Calculated properties

Calculations on Co$_{5}$Ni [P2/m, No. 10] (+0.75% biaxial strain in the (001) plane) with CHGNet 0.3.0 (machine-learned potential) yield an average volume per atom of 10.9 Å3/atom.
With PBE, we obtain for GeSi2N4 [P21/m] (-2% biaxial strain in the (001) plane) an average volume per atom of 11.0 Å3/atom.
Calculations on B2 AgZn (-0.75% biaxial strain in the (001) plane) with PBEsol yield an average volume per atom of 15.1 Å3/atom. In the lab, unstrained AgZn (Pm-3m) shows a volume of 15.72 Å³/atom (diffraction).
With MACE-MPA-0+D3(BJ) (machine-learned potential), we obtain for InAl$_{5}$Sb$_{6}$ [P31m, No. 157] (+1.2% biaxial strain in the (10-10) plane) an average volume per atom of 30.2 Å3/atom.
With PBE, we obtain for TiAgAl$_{2}$ [P4/mmm, No. 123] (at 4.5 GPa) an average volume per atom of 15.7 Å3/atom.
With PET-OMat-S (machine-learned potential), we obtain for WNi2Cu [Fm-3m] an average volume per atom of 12.3 Å3/atom.
With PBEsol, we obtain for ordered Si$_{0.5}$Ge$_{0.5}$ZrO$_{4}$ [Pmm2, No. 25] an average volume per atom of 10.4 Å3/atom.
Calculations on PdP2 [C2/c] (+1.5% biaxial strain in the (001) plane) with LDA yield an average volume per atom of 16.4 Å3/atom.
With PBEsol, we obtain for NaAgSe [P4/nmm, No. 129] an average volume per atom of 22.8 Å3/atom.
With PBE, we obtain for Mg$_{2}$PdZn [P4/mmm, No. 123] (-3% uniaxial strain along [110]) an average volume per atom of 16.7 Å3/atom.
Calculations on ordered ZnIn$_{1.5}$Al$_{0.5}$O$_{4}$ [R$\bar{3}$m, No. 166] with PBEsol yield an average volume per atom of 11.8 Å3/atom.
Calculations on Br₆GdNa₃ [R3, No. 146] (uniaxial strain ∥ [0001]: +0.75%) with PET-OMat-S (machine-learned potential) yield an average volume per atom of 32.6 Å3/atom.